Computed values

Experiment gives ErVO4 (I41/amd) a C33 of 313 GPa (Brillouin scattering), a C44 of 50.1 GPa (Brillouin scattering) and a C66 of 17.7 GPa (Brillouin scattering). With vdW-DF-cx, we obtain for zircon-type erbium orthovanadate an elastic constant C<sub>33</sub> of 322 GPa, an elastic constant C<sub>44</sub> of 47.7 GPa and an elastic constant C<sub>66</sub> of 19.1 GPa. Experimentally, W (Im-3m) has a C44 of 157 GPa (bcc, single crystal). Calculations on W [Im-3m] with rVV10 yield an elastic constant C<sub>33</sub> of 508 GPa, an elastic constant C<sub>44</sub> of 148 GPa and an elastic constant C<sub>66</sub> of 148 GPa. With PBE+D3, we obtain for cubanite (CuFe<sub>2</sub>S<sub>3</sub>) [Pnma] (remark: D3 may have made this false) an elastic constant C<sub>33</sub> of 95.5 GPa, an elastic constant C<sub>44</sub> of 24.0 GPa and an elastic constant C<sub>66</sub> of 13.5 GPa. Calculations on NiSO<sub>4</sub>·H<sub>2</sub>O [C2/c] with HSE06+D3 (remark: D3 may have made this false; near a switch in D3) yield an elastic constant C<sub>33</sub> of 102 GPa, an elastic constant C<sub>44</sub> of 37.7 GPa and an elastic constant C<sub>66</sub> of 28.6 GPa. Calculations on beryllium telluride [F-43m] with LAK yield an elastic constant C<sub>33</sub> of 101 GPa, an elastic constant C<sub>44</sub> of 53.0 GPa and an elastic constant C<sub>66</sub> of 53.0 GPa. With r²SCAN+rVV10, we obtain for AlB2-type scandium diboride an elastic constant C<sub>33</sub> of 400 GPa, an elastic constant C<sub>44</sub> of 192 GPa and an elastic constant C<sub>66</sub> of 236 GPa. As measured, Y3Ga5O12 (Ia-3d) has a C44 of 95.47 GPa (ultrasonic velocities). Calculations on Y3Ga5O12 [Ia-3d] with BEEF-vdW yield an elastic constant C<sub>33</sub> of 247 GPa, an elastic constant C<sub>44</sub> of 85.4 GPa and an elastic constant C<sub>66</sub> of 85.4 GPa. In the lab, ZrSiO4 (I41/amd) shows a C33 of 500.4 GPa (zircon, 293 K, resonant ultrasound spectroscopy), a C44 of 113.6 GPa (zircon, single crystal, set iii of three) and a C66 of 48.5 GPa (zircon, single crystal, nonmetamict). Calculations on zirconium silicate [I4<sub>1</sub>/amd] with rVV10 yield an elastic constant C<sub>33</sub> of 435 GPa, an elastic constant C<sub>44</sub> of 101 GPa and an elastic constant C<sub>66</sub> of 45.5 GPa. With rVV10, we obtain for skutterudite rhodium triarsenide an elastic constant C<sub>33</sub> of 204 GPa, an elastic constant C<sub>44</sub> of 64.2 GPa and an elastic constant C<sub>66</sub> of 64.2 GPa. Measurements on Zr (P63/mmc) find a C33 of 165 GPa (hexagonal, single crystal, 298 K), a C44 of 32 GPa (single crystal, ultrasonic) and a C66 of 43.2 GPa (α, single crystal, 73 K). Calculations on α-Zr [P63/mmc] with rVV10 yield an elastic constant C<sub>33</sub> of 168 GPa, an elastic constant C<sub>44</sub> of 26.9 GPa and an elastic constant C<sub>66</sub> of 40.7 GPa. As measured, CaWO4 (I41/a) has a C33 of 132.4 GPa (1.5 K, ultrasound velocities), a C44 of 34 GPa (single crystal, 293 K) and a C66 of 45.073 GPa (single crystal). Calculations on tetragonal calcium tungstate with B3LYP yield an elastic constant C<sub>33</sub> of 118 GPa, an elastic constant C<sub>44</sub> of 30.3 GPa and an elastic constant C<sub>66</sub> of 37.5 GPa. With r²SCAN0, we obtain for szomolnokite (FeSO<sub>4</sub>·H<sub>2</sub>O) an elastic constant C<sub>33</sub> of 69.1 GPa, an elastic constant C<sub>44</sub> of 24.6 GPa and an elastic constant C<sub>66</sub> of 31.3 GPa. Measurements on RuO2 (Pa-3) find a C44 of 144 GPa (cubic Pa-3, Brillouin scattering). Calculations on RuO2 [Pa-3] with PBEsol yield an elastic constant C<sub>33</sub> of 504 GPa, an elastic constant C<sub>44</sub> of 174 GPa and an elastic constant C<sub>66</sub> of 174 GPa. With optB88-vdW, we obtain for Cr2GeC MAX phase [P63/mmc] an elastic constant C<sub>33</sub> of 325 GPa, an elastic constant C<sub>44</sub> of 99.2 GPa and an elastic constant C<sub>66</sub> of 73.2 GPa. With optB88-vdW, we obtain for scheelite-type lead tungstate [I4<sub>1</sub>/a] an elastic constant C<sub>33</sub> of 94.6 GPa, an elastic constant C<sub>44</sub> of 25.8 GPa and an elastic constant C<sub>66</sub> of 40.9 GPa. Experimentally, CaF2 (Fm-3m) has a C44 of 33.9 GPa (fluorite, single crystal, 298 K) and a C66 of 33.8 GPa (fluorite, single crystal). Calculations on α-calcium fluoride with vdW-DF3-opt2 yield an elastic constant C<sub>33</sub> of 166 GPa, an elastic constant C<sub>44</sub> of 33.0 GPa and an elastic constant C<sub>66</sub> of 33.0 GPa.